When cubic Cu3Ge (Pm-3m, No. 221) is calculated with DFT-PBEsol, the DOS within ~0.2 eV of E_F is 0.317 states/eV per atom, the ⟨v_F⟩ is 9.692 10⁵ m/s, the VRH shear modulus G is 50.89 GPa, the Young's modulus E in the Hill approximation is 137.4 GPa, the C11 is 203.8 GPa and the C12 is 126.5 GPa.
When YNbN2 (P63/mmc) is calculated with HISS, the C33 is 583.4 GPa, the C44 is 187.3 GPa, the Hill-averaged Poisson ratio is 0.218, the polycrystalline longitudinal sound velocity is 8.419 km s⁻¹, the transverse wave speed c_T in a polycrystalline solid is 5.056 km s⁻¹ and the Debye temperature Θ_D from the average sound velocity is 729.3 K.
When IrSi (P21/c) is calculated with HSE12s, the volume per atom is 13.5 Å³/atom. In experiments on IrSi (Pnma), the volume is 13.99 Å³/atom (diffraction).
We ran DD-r2SCANH on Li2TiF6 (P-31m) (+3.38% shear strain between [0001] and [1-100]) and found that its calculated E_gap is 9.91 eV.